{"formula": "Cs2CdZnO3", "sg": "Pc", "case": "+3% biaxial strain in the (100) plane, other dimensions held", "xc": "GGA-PBEsol", "E(ε) − E(0) [meV atom⁻¹]": 12.56, "half-trace of the in-plane stress tensor (compression negative) [GPa]": 3.588}
{"formula": "cubic K2SiF6", "sg": "Fm-3m", "xc": "PBE+D3", "volume per atom [A^3/atom]": 15, "measured": "volume = 14.99 Å³/atom (diffraction)"}
{"formula": "AlTaO4", "sg": "I-4m2", "xc": "PBE0", "calculated Eg^dir [eV]": 4.749}
{"formula": "ordered Si0.5Ge0.5", "sg": "P63/mmc", "case": "at 4.5 GPa", "xc": "LDA", "volume per atom [A^3/atom]": 17}